alpha2-Ti3Al: theory against experiment

C12: lab: 87.8 GPa; 89 GPa (single crystal, rectangular parallelepiped resonance) | calculated: r2SCAN 91.9 GPa; PET-OMAD-S (machine-learned potential) 828.8 GPa; PBEsol 92.61 GPa
Thermal expansion at 300 K: lab: 12 10⁻⁶/K (296 to 1273 K) | calculated: PBEsol 7.96 10⁻⁶/K; r2SCAN 8.3 10⁻⁶/K
C33: lab: 225.1 GPa (single crystal, rectangular parallelepiped resonance); 218.7 GPa | calculated: PET-OMAD-S (machine-learned potential) 189 GPa; r2SCAN 245.2 GPa; PBEsol 242.7 GPa
Density: lab: 4.183 g/cm³ (α2, D0_19); 4.2 g/cm³; 4.28 g/cm³ (α2); 4.15 g/cm³ (α2 (DO19)) | calculated: PBEsol 4.39 g/cm³; r2SCAN 4.28 g/cm³; PBE 4.24 g/cm³; r2SCAN+rVV10 4.31 g/cm³
Shear modulus: lab: 59 GPa | calculated: r2SCAN 65 GPa; r2SCAN+rVV10 66 GPa; PBE 61 GPa; PBEsol 63 GPa
Formation energy: lab: -100 kJ/mol, or -0.26 eV/atom (formation enthalpy); -23.5 kcal/mol, or -0.255 eV/atom (formation enthalpy, 298 K); -101.2 kJ/mol, or -0.26222 eV/atom (formation enthalpy, from fcc Al and alpha-Ti) | calculated: r2SCAN+rVV10 -0.307 eV/atom; SevenNet-l3i5 (machine-learned potential) -0.326 eV/atom; r2SCAN+D3(BJ)-ATM -0.312 eV/atom; PET-OMat-S (machine-learned potential) -0.278 eV/atom; MACE-MPA-0+D3(BJ) (machine-learned potential) -0.296 eV/atom; PET-MAD-S 1.6 (machine-learned potential) -0.322 eV/atom; PBE -0.282 eV/atom; PBEsol -0.287 eV/atom; HSE06 -0.304 eV/atom; r2SCAN-L -0.302 eV/atom; MACE-MPA-0 (machine-learned potential) -0.287 eV/atom; SevenNet-0 (machine-learned potential) -0.328 eV/atom; r2SCAN -0.309 eV/atom; LDA -0.298 eV/atom